According to DFT-PBEsol, a neutral Sn vacancy in tetragonal SnAl2Te [I-42d] (32-site supercell, all Δμ = 0 relative to the elemental phases) has a formation energy of 2.34 eV. At the DFT-PBEsol level, cubic NiFr2Cl6 [Fm-3m] shows a shear modulus (Hill average) of 5.62 GPa, a Young's modulus (Hill average) of 14.49 GPa, an elastic constant C11 of 17.47 GPa, an elastic constant C12 of 8.43 GPa and an elastic constant C44 of 6.51 GPa. According to MACE-MPA-0+D3(BJ) (machine-learned potential), rhombohedral BiSbSeTe2 [R-3m] has a volume of 31.0 Å³/atom. According to PET-MAD-S 1.6 (machine-learned potential), monoclinic Ga3AlNPAs2 [Cm] has a shear modulus (Hill average) of 54.20 GPa, a Young's modulus (Hill average) of 134.7 GPa, an energy of mixing from Ga4NPAs2 and Al4NPAs2 in the I-42m structure of 0.140 meV/atom, a Poisson's ratio (Hill average) of 0.243, a Vickers hardness (empirical estimate) of 8.184 GPa and a longitudinal speed of sound in a polycrystal of 5.774 km/s. According to DFT-PBEsol, a neutral Rh antisite on the Ti site in cubic Co4RhTi [F-43m] (calculated in a cell of 24 atoms) (remark: doubtful) has a density of states within about 0.4 eV of the Fermi level of 1.273 states/eV per atom, a spin polarisation near the Fermi level of -53.21 %, a net spin moment of the cell of 27.07 μB and a largest spin moment on one atom of 1.656 μB. At the DFT-PBEsol level, W incorporated on the Zr sublattice (4-fold site) in orthorhombic Zr5Si2As [Fmmm] (site fraction 1/20) shows a density of states within about 0.4 eV of the Fermi level of 0.741 states/eV per atom. At the DFT-r2SCAN level, orthorhombic AlWO4(010) surface [Cmmm] (film 10.0 angstroms in thickness) shows a mean distance to the nearest neighbour of 1.884 Å, a distance between the film's outermost nuclei of 9.534 Å and a shortest distance between two atoms of 1.771 Å. At the r2SCAN+SOC level, Sb substituting for Te in a sheet of Hf2S3Te (1 in 6) shows a work function of 5.18 eV. According to HSEsol, a 2D sheet of monoclinic VTeI [P21/m] (1-layer-thick film) has an electron affinity of 4.59 eV. According to DFT-r2SCAN, a neutral Sn vacancy in tetragonal SnGeSi2O8 [P-4] (48-site supercell, all Δμ = 0 relative to the elemental phases) has a formation energy of 9.55 eV. At the DFT-HSE06 level, Li incorporated on the Cu sublattice in tetragonal AlGaCu2Te4 [I-42m] (site fraction 1/8) shows a calculated widest gap near the Fermi level of 1.112 eV and a calculated gap between filled and empty levels of 1.112 eV. In experiments on AlGaCu2Te4 (alloy, I-42d), the band gap is 1.42 eV (nanostructure). According to DFT-PBEsol, a neutral N vacancy (next to 4 Hf and 2 Sc) in rhombohedral Hf5Sc3N8 [R-3m] (calculated in a cell of 32 atoms) has a density of states within about 0.4 eV of the Fermi level of 0.243 states/eV per atom.